Calculated properties

formula, symmetry, case, theory, remark, result, measured
Fe2Pt3Pd7, C2/m, +1.8% shear strain between [010] and [100], r2SCAN, -, DOS near EF (about ±0.4 eV) 0.827 states/eV per atom; spin polarization around the Fermi energy -29.76 %; maximum atom-resolved spin moment 3.483 μ_B, -
V2Cr3Ru, R-3m, -, r2SCAN, -, net spin moment 0.27 μB per atom, -
Hf2Mo3, "R-3m, #166", -, r2SCAN, -, DOS near EF (about ±0.2 eV) 0.884 states/eV per atom, -
MnVB6, "Cm, #8", -, SOGGA, -, formation energy per atom -0.44 eV atom⁻¹, -
tetragonal calcium titanium trioxide, "I4/mcm, #140", -, HSE06, -, volume 11.1 Å^3/atom, "volume = 11.76 Å³/atom (298 K, diffraction)"
CH4P2Te, "P2_12_12, #18", at p = 0.5 GPa, r2SCAN+D3(BJ), -, volume 16.4 Å^3/atom, -
Fe3Ir3Co8, Cmmm, -3% uniaxial strain along [010], PBEsol, -, net spin moment 1.35 μB per atom, -
Pt6PbAl, "P4/mmm, #123", -, SCAN, -, formation energy per atom -0.48 eV atom⁻¹, -
MnAuSe4, "P2/m, #10", parallel spins, LDA, -, net spin moment 0.33 μB per atom, -
ordered InTe0.5Se0.5, "P-6m2, #187", -, vdW-DF2, -, volume 37.4 Å^3/atom, -
Cu9In2Ge, "P4/mmm, #123", -, r2SCAN, -, formation energy per atom 0.02 eV atom⁻¹, -
SbFeO3, "Pnma, #62", -, r2SCAN, not the ground state, net spin moment 1.00 μB per atom, -
ordered KSbS0.5Se1.5, "P1, #1", -, r2SCAN, -, formation energy per atom -0.83 eV atom⁻¹, -
MgLa2Co2, Cmmm, "+2.4% uniaxial strain along [001], other dimensions held", r2SCAN, -, DOS near EF (about ±0.2 eV) 0.725 states/eV per atom; spin polarization around the Fermi energy -21.81 %; maximum atom-resolved spin moment 1.378 μ_B, -
HfZrSeO5, "Pm, #6", -1% [010] uniaxial strain, r2SCAN+D3(BJ), -, "calculated direct gap Eg,dir 1.218 eV", -
RbKSc2Sb2O, I4mm, -, HSE06, -, "calculated direct gap Eg,dir 0.531 eV", -